Simulation summary

According to PBEsol, NiGe [P213] has a cell volume per atom of 12.6 A^3/atom. In experiments on NiGe (Pnma), the volume is 13.40 Å³/atom (diffraction).

According to PBEsol, Ru2GeZn [P4/mmm] has a cell volume per atom of 13.3 A^3/atom.

At the HSE06 level, Pd8Si3Ge [I4mm] shows a cell volume per atom of 14.7 A^3/atom.

At the r2SCAN+rVV10 level, PtGe2 [Pnnm] shows a cell volume per atom of 17.5 A^3/atom. In experiments on it, the volume is 17.39 Å³/atom (diffraction).